- orthorhombic Al8Pt2Rh3Ir3 (space group Fmm2), Fmm2 ordered phase, 71% dissimilar pairs: LDA+SOC (remark: doubtful: it includes the strain energy of another functional's geometry) ΔEf -1.0 eV atom⁻¹
- tetragonal In5AgLa (space group P4/mmm), -0.75% (001) biaxial strain: PET-MAD-S 1.6 (machine-learned potential) E_strain 0.511 meV atom⁻¹, mean biaxial stress (tension positive) -0.421 GPa
- C2H12F6N6Ti (space group C2/m): sX-LDA computed min. direct gap 4.044 eV
- C16H4Cl4N4 (space group P-1): HSE06+D3 cell volume per atom 13 Å³ per atom [lab value: volume 12.89 Å³/atom (296 K, diffraction)]
- rhombohedral CuGaS2 (space group R-3m): MACE-MPA-0+D3(BJ) (machine-learned potential) lowest Γ-point phonon frequency excluding acoustic modes (imaginary reported as negative) 75.92 cm^-1
- orthorhombic ordered Ba0.5Sr0.5GaF5 (space group Imm2): PBEsol+D3 computed min. direct gap 4.821 eV
- tetragonal AuPt5 (space group P4/mmm): MS0 cell volume per atom 15 Å³ per atom
- tetragonal NiAg9Ta2 (space group P4/mmm): PBEsol cell volume per atom 16 Å³ per atom